Computed values

Sr2MgPd4Sb3 (space group P-4m2), +2.4% biaxial strain in the (100) plane / PET-MAD-S 1.6 (machine-learned potential) / average volume per atom 23.3 Å^3/atom
niobium arsenide (space group I4_1md), +0.75% shear strain between [100] and [001] / MACE-MPA-0 (machine-learned potential) / strain energy 0.287 meV/atom / shear stress component 0.703 GPa
GeMgZn (space group P6_3/mmc) / r²SCAN+SOC / enthalpy of formation -0.07 eV per atom
AgCu2Rh (space group Pmm2) / SevenNet-0 (machine-learned potential) / average volume per atom 14.2 Å^3/atom
BiBr6CsGe (space group P312) / PET-OMAD-S (machine-learned potential) / C44 4.71 GPa / Poisson's ratio (Voigt–Reuss–Hill average) 0.359 / longitudinal sound velocity vl (polycrystalline) 2.102 km/s / vt (polycrystal) 0.985 km/s / θD from elastic constants 95.98 K
BaIrO6Pt (space group P312), +0.5% biaxial strain in the (0001) plane / PBEsol / DOS near EF (about ±0.2 eV) 0.715 states/eV per atom / degree of spin polarisation around EF 9.56 % / largest atomic spin magnetic moment 0.662 Bohr magnetons
CeFTe (space group P4/nmm) / vdW-DF2 / total magnetic moment per atom 0.33 μB/atom
F6MoSb (space group R-3), on the lattice of MoBiF6 / r2SCAN / absorption edge at α = 10 μm⁻¹ 4.512 eV / reflectance at 589 nm 8.777 % / index of refraction n for 589 nm light 1.842 / optical constant k at λ = 589 nm 0.000 / index of refraction n for 193 nm light 1.384 / optical constant k at λ = 193 nm 0.656
Ba6MoO12W (space group R-3) / PET-MAD-S 1.6 (machine-learned potential) / average volume per atom 18.4 Å^3/atom
Sr3Bi2Se4Te2 (space group R-3m), on the lattice of Sr3Bi2S4Te2 / r²SCAN+D3(BJ) / compression modulus 57 GPa
C20H16Cl4Cu4As4 (space group P-1) / LDA (remark: doubtful) / hole effective mass mh* harmonically averaged over directions 6.602 m_0
CrN4RuTi2 (space group P3m1) / r2SCAN / DOS near EF (about ±0.2 eV) 0.615 states/eV per atom
PtNO2F6 (space group Cmmm), at 6 GPa / rev-vdW-DF2 / reflectance at 589 nm 15.90 % / index of refraction n for 589 nm light 2.142 / optical constant k at λ = 589 nm 0.562 / index of refraction n for 193 nm light 2.353 / optical constant k at λ = 193 nm 0.848
Ru2IrO6 (space group P-3m1), -1.6% biaxial strain in the (0001) plane / HSEsol+SOC / DOS near EF (about ±0.2 eV) 0.289 states/eV per atom
Cu4Ti3 (space group I4/mmm), +2.4% biaxial strain in the (001) plane / r2SCAN / average volume per atom 14.1 Å^3/atom [lab value: unstrained Cu4Ti3 (I4/mmm): volume 13.86 Å³/atom (diffraction)]
Ga3IrPt12 (space group P4/mmm) / PBEsol / total magnetic moment per atom 0.05 μB/atom